| Formula | Space group | Case | Theory | Remark | Result | experimental value |
|---|---|---|---|---|---|---|
| PdSb | #194 | wurtzite starting geometry | DFT-PBE | - | density of states within about 0.2 eV of the Fermi level 0.690 states/eV per atom; energy relative to the P63/mmc structure 260.7 meV/atom | - |
| fcc Ni | - | - | rSCAN | - | density of states within about 0.2 eV of the Fermi level 1.276 states/eV per atom; mean Fermi velocity 3.443 10⁵ m/s; spin polarisation near the Fermi level -77.35 %; largest spin moment on one atom 0.822 μB | ordered moment 0.62 μB (for Ni, neutron scattering) |
| Al2CuIr | #123 | at p = 2 GPa | DFT-PBE | - | density of states within about 0.2 eV of the Fermi level 0.273 states/eV per atom; mean Fermi velocity 7.087 10⁵ m/s | - |
| Al2NP | #115 | lattice parameters set to Ga2NP values | DFT (LDA) | doubtful | density of states within about 0.2 eV of the Fermi level 0.093 states/eV per atom | - |
| LiMo3Se6 | P-3m1 | - | rVV10 | - | density of states within about 0.2 eV of the Fermi level 0.540 states/eV per atom | - |
| Ag2Cu3InSn2 | Pm | +2% biaxial strain in the (100) plane, other dimensions held | DFT-PBE | - | density of states within about 0.2 eV of the Fermi level 0.368 states/eV per atom; energy relative to the unstrained cell 6.405 meV/atom; mean in-plane stress, positive in tension 2.780 GPa | - |
| CrAlB3 | Cm | -2% biaxial strain in the (001) plane | DFT-PBEsol | doubtful | density of states within about 0.2 eV of the Fermi level 0.172 states/eV per atom | - |
| Ag3Cu3In2 | Pmm2 | - | RPBE | - | density of states within about 0.2 eV of the Fermi level 0.314 states/eV per atom | - |
| MnPdRhSn | #216 | at p = 15 GPa | LAK | - | density of states within about 0.2 eV of the Fermi level 0.522 states/eV per atom; mean Fermi velocity 6.010 10⁵ m/s; spin polarisation near the Fermi level -26.76 %; largest spin moment on one atom 3.986 μB | - |
| Cd3Se2SnTe2 | #99 | - | r2SCAN+rVV10 | - | density of states within about 0.2 eV of the Fermi level 0.174 states/eV per atom | - |
| AgF6Na2Pd | #225 | - | vdW-DF-cx | - | density of states within about 0.2 eV of the Fermi level 0.367 states/eV per atom | - |
| InPbSi | #194 | - | DFT-r2SCAN | - | density of states within about 0.2 eV of the Fermi level 0.420 states/eV per atom | - |
| InAlB2N4 | P3m1 | on the lattice of GaAlB2N4 | PBE+D3(BJ) | - | density of states within about 0.2 eV of the Fermi level 0.249 states/eV per atom | - |
| Ge5PbSn2 | #156 | - | MS2 | - | density of states within about 0.2 eV of the Fermi level 0.240 states/eV per atom | - |
| hcp Cd | P63/mmc | at 6 GPa | DFT-PBE | - | density of states within about 0.2 eV of the Fermi level 0.196 states/eV per atom; mean Fermi velocity 14.29 10⁵ m/s | - |
| NaSSeTi | #25 | +1% (001) biaxial strain | DFT-r2SCAN | - | density of states within about 0.2 eV of the Fermi level 0.259 states/eV per atom; mean Fermi velocity 0.889 10⁵ m/s; spin polarisation near the Fermi level 99.27 %; largest spin moment on one atom 0.925 μB | - |
| AuGaSSe | - | isolated sheet | DFT-r2SCAN | - | density of states within about 0.2 eV of the Fermi level 0.606 states/eV per atom | - |
| CuSn | #194 | lattice parameters set to AuSn values | DFT (LDA) | - | density of states within about 0.2 eV of the Fermi level 0.413 states/eV per atom; mean Fermi velocity 10.13 10⁵ m/s | - |
| Br2MoP2W | #187 | - | PBE+D3(BJ) | doubtful: the average over energy may be far from the value at the Fermi level itself, and can even change the other way | density of states within about 0.2 eV of the Fermi level 0.795 states/eV per atom | - |
| K6CO | P-6m2 | - | DFT-r2SCAN | - | density of states within about 0.2 eV of the Fermi level 0.467 states/eV per atom | - |
| BInLi3 | #221 | lattice parameters set to Sc3BIn values | WC | - | density of states within about 0.2 eV of the Fermi level 0.715 states/eV per atom | - |
| Ag3Cu2NiSn2 | #6 | -1.5% (001) biaxial strain | DFT-PBE | - | density of states within about 0.2 eV of the Fermi level 0.384 states/eV per atom; energy relative to the unstrained cell 2.637 meV/atom; mean in-plane stress, positive in tension -1.562 GPa | - |
| ZrAgZnC2 | I-4m2 | -2.4% biaxial strain in the (001) plane, other dimensions held | DFT-PBEsol | - | density of states within about 0.2 eV of the Fermi level 0.413 states/eV per atom; energy relative to the unstrained cell 17.88 meV/atom; mean in-plane stress, positive in tension -6.768 GPa | - |
| NbO6Sr2Zr | #123 | - | DFT (LDA) | - | density of states within about 0.2 eV of the Fermi level 0.200 states/eV per atom | - |
| GeSbScSe2Te2 | #119 | +1.2% strain applied along the [001] axis | DFT-r2SCAN | doubtful | density of states within about 0.2 eV of the Fermi level 0.112 states/eV per atom | - |
| TiTa2Nb2N5 | C2/m | +1% biaxial strain in the (010) plane | DFT-PBEsol | - | density of states within about 0.2 eV of the Fermi level 0.356 states/eV per atom; energy relative to the unstrained cell 4.563 meV/atom; mean in-plane stress, positive in tension 6.900 GPa | - |
| Cu6GeZn | #187 | under biaxial strain of +1.6% in the (0001) plane, other dimensions fixed | DFT-PBE | - | density of states within about 0.2 eV of the Fermi level 0.319 states/eV per atom | - |
| GeIr3Ni3Si2 | #174 | -1.5% (0001) biaxial strain | DFT-PBE | - | density of states within about 0.2 eV of the Fermi level 0.543 states/eV per atom; energy relative to the unstrained cell 4.482 meV/atom; mean in-plane stress, positive in tension -3.884 GPa | - |
| ZrPd4AuZn2 | R-3m | - | DFT-PBEsol | - | density of states within about 0.2 eV of the Fermi level 0.549 states/eV per atom | - |
| MoO6Re | - | isolated sheet | DFT-PBEsol | - | density of states within about 0.2 eV of the Fermi level 0.212 states/eV per atom | - |
| B2Co2FeNi | #8 | applied [010]–[100] shear of +3.6% | DFT-r2SCAN | - | density of states within about 0.2 eV of the Fermi level 0.675 states/eV per atom; spin polarisation near the Fermi level -66.37 %; largest spin moment on one atom 2.455 μB | - |
| Al5Cu3 | #6 | +1% strain applied along the [100] axis | DFT-PBEsol | - | density of states within about 0.2 eV of the Fermi level 0.308 states/eV per atom | - |